First-principles data

Sc2TiAs3 [P-3m1]
functional: r2SCAN meta-GGA
density: 5.181 g/cm³
mean distance to the nearest neighbour: 2.669 Å
lattice constant a: 3.790 Å
lattice constant c: 9.338 Å
mean distance from the As site to its 6 nearest neighbours: 2.686 Å

B1 PbTe
functional: DFT (PBEsol)
density: 8.313 g/cm³
mean distance to the nearest neighbour: 3.222 Å
lattice constant a: 6.443 Å
mean distance from the Pb site to its 6 nearest neighbours: 3.222 Å
observed: density = 8.2 g/cm³ (altaite, specific gravity), a = 6.46 Å (single crystal, 300 K)

Ba₂LuBiO₆ [C2/m]
functional: HSE06 hybrid DFT
density: 8.099 g/cm³
mean distance to the nearest neighbour: 2.230 Å
lattice constant a: 10.43 Å
lattice constant b: 6.020 Å
lattice constant c: 6.047 Å
β of the conventional cell: 125.4 °

Fe₅Pt₆Co [Cmmm]
functional: r2SCAN meta-GGA
density: 15.06 g/cm³
mean distance to the nearest neighbour: 2.650 Å
lattice constant a: 3.859 Å
lattice constant b: 11.61 Å
lattice constant c: 7.423 Å
mean distance from the Co site to its 12 nearest neighbours: 2.670 Å

Pb₄H₆Cl₁₀Si₄ [P1̄], at 3 gigapascals
functional: r2SCAN+D3(BJ)
density: 4.377 g/cm³
mean distance to the nearest neighbour: 1.932 Å
shortest distance from Cl to its first shell of neighbours: 2.035 Å
longest distance from Cl to its first shell of neighbours: 2.104 Å
change in volume: -19.79 %

Co₂PtNi₂Al₅ [P4/mmm]
functional: r2SCAN meta-GGA
density: 7.781 g/cm³
mean distance to the nearest neighbour: 2.485 Å

Ti₃Cu₅Al₂ [P4/mmm]
functional: r2SCAN meta-GGA
density: 6.263 g/cm³
mean distance to the nearest neighbour: 2.591 Å
lattice constant a: 2.863 Å
lattice constant c: 16.66 Å
mean distance from the Cu site to its first shell of neighbours: 2.712 Å

Pd3Sb [Pm-3m]
functional: r2SCAN meta-GGA
density: 11.23 g/cm³
mean distance to the nearest neighbour: 2.846 Å
lattice constant a: 4.025 Å
mean distance from the Pd site to its 12 nearest neighbours: 2.846 Å

Al₅N₃PAs [Imm2]
functional: r2SCAN meta-GGA
density: 3.344 g/cm³
mean distance to the nearest neighbour: 2.065 Å
lattice constant a: 3.471 Å
lattice constant b: 3.472 Å
lattice constant c: 23.31 Å
mean distance from the Al site to its first shell of neighbours: 2.078 Å

Mg4Au3Ge [R-3m]
functional: r2SCAN meta-GGA
density: 8.923 g/cm³
mean distance to the nearest neighbour: 2.813 Å
lattice constant a: 4.634 Å
lattice constant c: 22.84 Å
mean distance from the Au site to its first shell of neighbours: 2.987 Å

Ca₂VO₄ [I4/mmm]
functional: r2SCAN meta-GGA
density: 3.888 g/cm³
mean distance to the nearest neighbour: 2.010 Å
lattice constant a: 3.715 Å
lattice constant c: 12.08 Å
mean distance from the Ca site to its 9 nearest neighbours: 2.568 Å

Cd₃Mg₂S₄Se [Imm2]
functional: r2SCAN meta-GGA
density: 4.951 g/cm³
mean distance to the nearest neighbour: 2.664 Å
lattice constant a: 3.822 Å
lattice constant b: 5.424 Å
lattice constant c: 19.19 Å
mean distance from the Mg site to its 6 nearest neighbours: 2.682 Å

ZnPb₂SnTe₄ [P2/m]
functional: r2SCAN meta-GGA
density: 7.378 g/cm³
mean distance to the nearest neighbour: 3.067 Å
lattice constant a: 7.661 Å
lattice constant b: 4.440 Å
lattice constant c: 7.770 Å
β of the conventional cell: 109.2 °

Nb₃CrC₂N₂ [P3m1], alternating spin-up and spin-down (0001) planes
functional: DFT (PBEsol)
density: 7.823 g/cm³
mean distance to the nearest neighbour: 2.133 Å

SnPb₄CGe₄ [I4̄m2]
functional: r2SCAN meta-GGA
density: 7.294 g/cm³
mean distance to the nearest neighbour: 2.607 Å
lattice constant a: 4.302 Å
lattice constant c: 30.75 Å
mean distance from the Pb site to its 4 nearest neighbours: 2.648 Å

TaNbAsN [Cm]
functional: r2SCAN meta-GGA
density: 10.74 g/cm³
mean distance to the nearest neighbour: 2.351 Å
lattice constant a: 11.40 Å
lattice constant b: 3.117 Å
lattice constant c: 6.558 Å
β of the conventional cell: 105.6 °

Mn₅NiCu₄ [P3m1]
functional: DFT (PBEsol)
remark: not the ground state
density: 8.940 g/cm³
mean distance to the nearest neighbour: 2.441 Å
lattice constant a: 2.472 Å
lattice constant c: 20.63 Å
mean distance from the Mn site to its 12 nearest neighbours: 2.477 Å

V₂FePt₉ [P4/mmm]
functional: r2SCAN meta-GGA
density: 17.95 g/cm³
mean distance to the nearest neighbour: 2.738 Å
lattice constant a: 3.888 Å
lattice constant c: 11.71 Å
mean distance from the V site to its 12 nearest neighbours: 2.751 Å

WNb₆ [C2/m]
functional: r2SCAN meta-GGA
density: 9.980 g/cm³
mean distance to the nearest neighbour: 2.804 Å
lattice constant a: 18.83 Å
lattice constant b: 4.621 Å
lattice constant c: 2.850 Å
β of the conventional cell: 95.85 °

Sc4Li3Zn [P4/mmm]
functional: DFT (PBEsol)
density: 2.783 g/cm³
mean distance to the nearest neighbour: 2.936 Å
lattice constant a: 3.388 Å
lattice constant c: 13.83 Å
mean distance from the Li site to its 8 nearest neighbours: 2.984 Å

Sc₄RhCu₂Sn [R3̄m]
functional: r2SCAN meta-GGA
density: 5.968 g/cm³
mean distance to the nearest neighbour: 2.759 Å
lattice constant a: 4.697 Å
lattice constant c: 23.08 Å
mean distance from the Sn site to its 14 nearest neighbours: 3.116 Å

Pd3Co4Ru [Cm]
functional: DFT (PBEsol)
density: 10.87 g/cm³
mean distance to the nearest neighbour: 2.515 Å
lattice constant a: 17.12 Å
lattice constant b: 2.611 Å
lattice constant c: 4.489 Å
β of the conventional cell: 92.98 °

InFeIr₂ [P4/mmm], 67% unlike-species pairs, P4/mmm ordering
functional: DFT (PBEsol)
density: 15.42 g/cm³
mean distance to the nearest neighbour: 2.688 Å

OsS₂I₁₂ [C2/m]
functional: rVV10
density: 4.939 g/cm³
mean distance to the nearest neighbour: 2.625 Å
lattice constant a: 15.28 Å
lattice constant b: 12.28 Å
lattice constant c: 6.806 Å
β of the conventional cell: 110.6 °

Ti₂Pt₆B [Fm3̄m]
functional: r2SCAN meta-GGA
density: 15.98 g/cm³
mean distance to the nearest neighbour: 2.265 Å
lattice constant a: 8.098 Å
mean distance from the Pt site to its first shell of neighbours: 2.094 Å

NiSi₂ [C2/m]
functional: r2SCAN meta-GGA
density: 4.901 g/cm³
mean distance to the nearest neighbour: 2.306 Å
lattice constant a: 7.757 Å
lattice constant b: 3.552 Å
lattice constant c: 6.687 Å
β of the conventional cell: 122.3 °
observed: NiSi2 (C1 (CaF2 type), Fm-3m): density = 4.84 g/cm³

Ga₃Al₄P₆Sb [R3m]
functional: r2SCAN meta-GGA
density: 3.448 g/cm³
mean distance to the nearest neighbour: 2.380 Å
lattice constant a: 3.930 Å
lattice constant c: 67.48 Å
mean distance from the Sb site to its 4 nearest neighbours: 2.551 Å

SmSeF [R3̄m]
functional: DFT (PBEsol)
density: 6.216 g/cm³
mean distance to the nearest neighbour: 2.448 Å
lattice constant a: 4.641 Å
lattice constant c: 21.34 Å
mean distance from the Se site to its 4 nearest neighbours: 2.876 Å

Au2SnBi [Amm2]
functional: r2SCAN meta-GGA
density: 12.21 g/cm³
mean distance to the nearest neighbour: 2.848 Å

CuTi₂Sb₃ [P4̄m2]
functional: r2SCAN meta-GGA
density: 7.348 g/cm³
mean distance to the nearest neighbour: 2.781 Å
lattice constant a: 3.790 Å
lattice constant c: 8.252 Å
mean distance from the Ti site to its 9 nearest neighbours: 2.872 Å
observed: a = 3.924, c = 8.645 Å (diffraction)

Hf₆CuAuAl₄ [I4/mmm]
functional: r2SCAN meta-GGA
density: 10.89 g/cm³
mean distance to the nearest neighbour: 2.924 Å
lattice constant a: 4.252 Å
lattice constant c: 24.28 Å
mean distance from the Hf site to its first shell of neighbours: 3.072 Å

VRhPd₆ [P4/mmm]
functional: DFT (PBEsol)
density: 11.56 g/cm³
mean distance to the nearest neighbour: 2.698 Å
lattice constant a: 5.458 Å
lattice constant c: 3.821 Å
mean distance from the V site to its 12 nearest neighbours: 2.705 Å